When Sn substituting for Al in In5AlAs6 (space group C2) (1 in 4) is calculated with DFT-r2SCAN, the calculated largest spacing between adjacent energy levels near the Fermi level is 0.262 eV and the calculated E_LUMO − E_HOMO is 0.000 eV.

We ran DFT-HSE06 on a lead substitutional on tin (Pb_Sn) in K2NiF4-type dibarium stannate (1 out of 5) and found that its calculated largest spacing between adjacent energy levels near the Fermi level is 3.858 eV and its calculated E_LUMO − E_HOMO is 3.858 eV.

We ran DFT-HSE06 on a chlorine substitutional on sulfur (Cl_S) (site 1 of 3) in AlBa2LiS4 (space group P2_1/m, No. 11) (1 out of 16) and found that its calculated largest spacing between adjacent energy levels near the Fermi level is 3.247 eV and its calculated E_LUMO − E_HOMO is 0.000 eV.

When Be substituting for Ru in B20 RuGe (space group P213) (6.25% Be) is calculated with HISS+SOC, the calculated largest spacing between adjacent energy levels near the Fermi level is 0.742 eV and the calculated E_LUMO − E_HOMO is 0.742 eV. Measurements on undoped RuGe (B20 cubic, P213) find a band gap of 0.15 eV (ceramic, electrical resistivity).

When Cd6S5Se (space group C2) is calculated with SG4, the calculated largest spacing between adjacent energy levels near the Fermi level is 0.933 eV and the calculated E_LUMO − E_HOMO is 0.933 eV.

We ran mBEEF on a niobium substitutional on tantalum (Nb_Ta) (site 2 of 2) in MoWTa2O11 (space group R3m, No. 160) (1 out of 4) and found that its calculated largest spacing between adjacent energy levels near the Fermi level is 2.908 eV and its calculated E_LUMO − E_HOMO is 2.908 eV.

We ran r2SCANh on a germanium substitutional on sulfur (Ge_S) in zinc-blende beryllium sulphide (1 out of 27) and found that its calculated largest spacing between adjacent energy levels near the Fermi level is 1.369 eV, its calculated E_LUMO − E_HOMO is 0.000 eV, its net magnetic moment of the simulation cell (spin only) is 2 Bohr magnetons and its highest spin moment of any atom is 0.605 Bohr magnetons. When undoped BeS (F-43m) is measured, the band gap is 5.5 eV.

We ran HSE06+D3(BJ) on Sn3Cd2MgO6 (space group P1, No. 1) and found that its calculated largest spacing between adjacent energy levels near the Fermi level is 2.594 eV and its calculated E_LUMO − E_HOMO is 2.594 eV.

When the neutral selenium vacancy (V_Se) (site 4 of 5) in ordered In0.75Ga0.25Te0.375Se0.625 (space group P3m1, No. 156) (48 atoms per supercell) is calculated with r2SCAN+D3(BJ), the calculated largest spacing between adjacent energy levels near the Fermi level is 0.559 eV and the calculated E_LUMO − E_HOMO is 0.559 eV.

When a carbon substitutional on sulfur (C_S) in GeS2 (germanium(IV) sulfide) (space group P4_2/nmc, No. 137) (1 out of 16) is calculated with PBEsol+SOC, the calculated largest spacing between adjacent energy levels near the Fermi level is 0.211 eV and the calculated E_LUMO − E_HOMO is 0.211 eV. When undoped GeS2 (amorphous) is measured, the optical gap is 3.2 eV (298 K, approximate).

We ran GW (G0W0 from r2SCAN) on a thallium substitutional on indium (Tl_In) in AlGaInP3 (space group P2_1, No. 4) (1 out of 8) and found that its calculated largest spacing between adjacent energy levels near the Fermi level is 2.082 eV and its calculated E_LUMO − E_HOMO is 2.082 eV.

When an arsenic substitutional on selenium (As_Se) in Sc2SSe2 (space group Immm, No. 71) (4.17% As substitution) is calculated with DFT-HSE06, the calculated largest spacing between adjacent energy levels near the Fermi level is 0.809 eV.